Simulation summary

With r2SCAN+D3, we obtain for wurtzite CdS (remark: of the electrons alone, at long wavelengths) a refractive index of 2.32 and a birefringence of 0.0144. As measured, CdS (P63mc) has a refractive index of 2.6 (single crystal, at luminescence light) and a size of the birefringence of 0.023 (cadmium yellow pigment).
Calculations on CaGeO3 perovskite (Pnma) with r²SCAN yield an elastic constant C66 of 146 GPa.
With GGA-PBEsol, we obtain for cubic KO3Ta a longitudinal speed of sound of 7.30 km/s, a transverse speed of sound of 4.28 km/s and a Debye temperature of 600 K. As measured, KO3Ta (Pm-3m) has a Debye temperature of 594 K (cubic perovskite, from elastic constants, low-temperature limit).
With PBE0, we obtain for orthorhombic EuF3 a net moment of 1.50 μB per atom.
With GGA-PBEsol, we obtain for orthorhombic CsGeSe4Sm (P2_12_12_1) an energy of formation of -1.16 eV per atom.
With LDA, we obtain for A15 V3Sn (Pm-3n) a net moment of 0.00 μB per atom.
With r2SCAN+D3, we obtain for Mn15Si26 (I-42d) a volume of 11.5 Å³ per atom. Measurements on it find a volume of 12.18 Å³/atom (diffraction).
With SCAN, we obtain for cubic Br6Cs2Sn an energy of formation of -1.41 eV per atom.
Calculations on spinel Cr2MgO4 with BEEF-vdW yield an energy of formation of -2.29 eV per atom. When Cr2MgO4 (Fd-3m) is measured, the formation enthalpy is -1784.1 kJ/mol (298 K).
With r2SCAN+D3, we obtain for α-MnS (remark: D3 may have made this false) a volume of 16.9 Å³ per atom. In the lab, it shows a volume of 17.82 Å³/atom (diffraction).
With revTPSS, we obtain for β-Ga2Se3 (Cc) a lattice constant a of 6.718 Å, a lattice constant b of 11.787 Å, a lattice constant c of 6.686 Å and a cell angle β of 108.60 degrees. Measurements on Ga2Se3 (Cc) find a = 6.661, b = 11.652, c = 6.649 Å (X-ray powder diffraction, on the paper's own axes).
Calculations on tetragonal Heusler FeRh2Sn with OFR2 yield a lattice constant a of 4.099 Å and a lattice constant c of 7.008 Å. Experiment gives FeRh2Sn (I4/mmm) a = 4.15, c = 6.912 Å (tetragonally distorted Heusler, 293 K).
Calculations on orthorhombic BCMo2 (Cmcm) with GGA-PBE yield a lattice constant a of 3.105 Å, a lattice constant b of 17.490 Å and a lattice constant c of 3.069 Å.
With HSE, we obtain for orthorhombic GdNi (Cmcm) a volume of 20.6 Å³ per atom. In the lab, it shows a volume of 20.62 Å³/atom (diffraction).
Calculations on NbSe3 (P21/m) with vdW-DF2 yield an isotropic shear modulus of 16.7 GPa, an isotropic Young's modulus of 42.8 GPa, an isotropic Poisson's ratio of 0.278, an elastic constant C11 of 38.9 GPa, an elastic constant C12 of 14.2 GPa and an elastic constant C13 of 20.1 GPa. Experimentally, it has a Young's modulus of 250 GPa (298 K, along chain axis, vibrating reed).
With vdW-DF-cx, we obtain for PrFe4P12 (Im-3) a bulk modulus of 167 GPa.